Computed values

Formula  Symmetry  System  Theory  Remark  Result  lab value
SrBeO2  I-42d  -  r²SCAN  -  total magnetic moment per atom 0.0 μ_B/atom  -
LaScCo2C2  P-4m2  -  GGA-PBEsol  -  enthalpy of formation -0.3 eV atom⁻¹  -
ZnNbF6  Pnma  -  r²SCAN+rVV10  -  theoretical smallest direct band-gap energy Eg,dir 1.59 eV  -
GaSbSe  Pm  (001) surface  r²SCAN  perhaps lowered by a distortion  surface energy per unit area 0.3 J/m²  -
Cr3C2  Pnma  no spin  r²SCAN  -  bulk elastic modulus 340 GPa  Cr3C2 (Pnma): bulk modulus = 292 GPa (powder, synchrotron XRD in a diamond anvil cell to 44.5 GPa)
Ba2MnF7  C2/c  -  r²SCAN+U  -  theoretical bandgap 1.8 eV  -
LaNbO3  Pnma  double counting: following, bands: r2scan, kelvin: 600  r²SCAN+DMFT at 600 K, paramagnetic  -  DMFT gap in the paramagnetic phase 0.0 eV; max. long-lived local moment mz (DMFT, PM phase) 0.60 Bohr magnetons; largest instantaneous local magnetic moment along one axis from DMFT 1.63 Bohr magnetons  -
NaSrCd2GeBi  P2_1/m  start: HSE06  G0W0 from HSE06 with spin-orbit coupling  -  G₀W₀ margin of the topological class 0.34 eV; E_inv (G0W0, negative for inverted bands) -0.37 eV; persistent inversion energy in the single-shot GW approximation -0.34 eV  -
In2SnO2  P-3  -  r²SCAN+rVV10  -  enthalpy of formation -1.2 eV atom⁻¹  -
Fe3Co4Al  R-3m  -  r²SCAN  -  D_calc 7.81 g/cm3; decomposition energy ΔEd (compound minus competing phases) -5 meV per atom; cohesive energy of the solid 4.87 eV atom⁻¹; total density of states (TDOS) at EF 0.15 per eV per atom  -
BiRu2O5  P21  -  r²SCAN+rVV10  -  D_calc 8.22 g/cm3; decomposition energy ΔEd (compound minus competing phases) 99 meV per atom; cohesive energy of the solid 4.91 eV atom⁻¹; total density of states (TDOS) at EF 0.18 per eV per atom  -
NaCaNi2N2  P4_2/nnm  -  r²SCAN  -  D_calc 4.03 g/cm3; decomposition energy ΔEd (compound minus competing phases) 35 meV per atom; cohesive energy of the solid 4.09 eV atom⁻¹; total density of states (TDOS) at EF 0.35 per eV per atom  -
Dy2MoO5  C2/m  -  r²SCAN  -  D_calc 7.89 g/cm3; decomposition energy ΔEd (compound minus competing phases) 21 meV per atom  -
MnPd4Te  I4/mmm  -  r²SCAN  -  maximum local magnetic moment 4.20 Bohr magnetons; μ0M 0.00 T; absolute DOS spin polarization at EF 0.00 %; min(E_non-FM) − EFM -4 meV per magnetic atom  -
CuZr2N3  R-3m  -  r²SCAN  -  shear modulus of elasticity 57 GPa; Young modulus 155 GPa  -
Ni2ScO3  P2_1/m  double counting: following, bands: r2scan, kelvin: 600  r²SCAN+DMFT at 600 K, paramagnetic  -  paramagnetic bandgap Eg calculated with DMFT 0.0 eV; max. long-lived local moment mz (DMFT, PM phase) 1.88 Bohr magnetons; largest instantaneous local magnetic moment along one axis from DMFT 1.92 Bohr magnetons  -